Computed values

Ti5NiBSi2 [Amm2], +2% biaxial strain in the (001) plane by WC → density of states within about 0.2 eV of the Fermi level 0.950 states/eV per atom, energy relative to the unstrained cell 10.11 meV/atom, mean in-plane stress, positive in tension 5.627 GPa
In2Ni [I4/mmm, #139] by GGA-PBEsol (remark: doubtful) → mean Fermi velocity 7.087 10⁵ m/s
HfZrVN3 [P3m1] by GGA-PBE (remark: doubtful) → density of states within about 0.4 eV of the Fermi level 0.517 states/eV per atom
Ga3AlAs4 [Cm], -4.5% biaxial strain in the (010) plane by GFN1-xTB (tight binding) → energy relative to the unstrained cell 31.45 meV/atom, mean in-plane stress, positive in tension -4.383 GPa
MoHfN2 [P-6m2, #187], +0.8% uniaxial strain along [1-100] by r²SCAN → density of states within about 0.2 eV of the Fermi level 0.405 states/eV per atom
NbTaSb2 [Pc, #7] by GGA-PBEsol → mean distance from the Sb site to its 6 nearest neighbours 2.782 Å
CaZnO2 [Cmmm] by r²SCAN → formation energy -2.30 eV per atom
Bi2TeO6 [R-3] by MACE-MPA-0 (machine-learned potential) → lowest optical phonon at the zone centre (negative if imaginary) 93.56 cm⁻¹
rock-salt BaSe [Fm-3m], +1.2% uniaxial strain along [111] by GGA-PBEsol → volume 35.2 Å³ per atom [expt.: unstrained BaSe (Fm-3m): volume 35.94 Å³/atom (diffraction)]
Ga2Ca [P63/mmc, #194], at 2 GPa by GGA-PBEsol → volume 19.7 Å³ per atom
Al2GaScN4 [P4mm, #99], -2% uniaxial strain along [100] by GGA-PBEsol → volume 9.4 Å³ per atom
cubic CsPbBr3 [Pm-3m] by GGA-PBEsol → formation energy -1.41 eV per atom
ZnHgCdTe3 [P3m1, #156], -2.4% biaxial strain in the (0001) plane by GGA-PBEsol → strain normal to the (0001) plane 1.881 %
TiIrO4 [Cmmm], +0.5% uniaxial strain along [001] by GGA-PBEsol → longest distance from Ir to its first shell of neighbours 1.979 Å, mean transverse strain -0.178 %
BiSbTe3 [Cc] by GGA-PBE (remark: doubtful: the gap is so narrow that the bands may be inverted) → hole mass (harmonic mean over directions) 0.567 m_e [expt.: BiSbTe3 (R-3m): hole mass 0.14 m_e (single crystal, cyclotron mass, p-type metallic sample, Shubnikov-de Haas oscillations)]
PtCu5 [C2/m] by GGA-PBEsol (remark: doubtful: it includes the strain energy of another functional's geometry) → formation energy -0.05 eV per atom
rutile TiO2 [P42/mnm, #136], +0.75% biaxial strain in the (001) plane by GFN1-xTB (tight binding) → lowest optical phonon at the zone centre (negative if imaginary) -174.0 cm⁻¹
YSc4AlN6 [P4mm] by MACE-MPA-0 (machine-learned potential) → formation energy -1.67 eV per atom
InCu2ScO4 [P-3m1, #164] by GGA-PBEsol → shear modulus (Hill average) 41.89 GPa, Young's modulus (Hill average) 114.4 GPa, elastic constant C11 196.9 GPa, elastic constant C12 75.48 GPa, elastic constant C13 109.6 GPa
Fe2NaO3 [P-3m1, #164], +1.5% uniaxial strain along [1-100] by r²SCAN (remark: not the ground state) → net magnetic moment 1.50 μB per atom
Zr2HfSiO8 [Pmmm, #47], at 7.5 GPa by mBJ → mean electron effective mass 0.76 electron masses
Al3Ti2C4 [P63/mmc, #194] by GGA-PBEsol → elastic constant C33 345.4 GPa, elastic constant C44 168.0 GPa, Poisson's ratio (Hill average) 0.204, longitudinal speed of sound in a polycrystal 10.16 km/s, transverse speed of sound in a polycrystal 6.192 km/s, elastic Debye temperature 925.8 K
AlInCd2O5 [P63/mmc, #194], on the lattice of Zn2InAlO5 by r²SCAN → mean distance to the nearest neighbour 1.934 Å, mean distance from the Cd site to its 4 nearest neighbours 2.047 Å
Nb2Co2MnO8 [C2/c, #15] by r²SCAN → net magnetic moment 0.85 μB per atom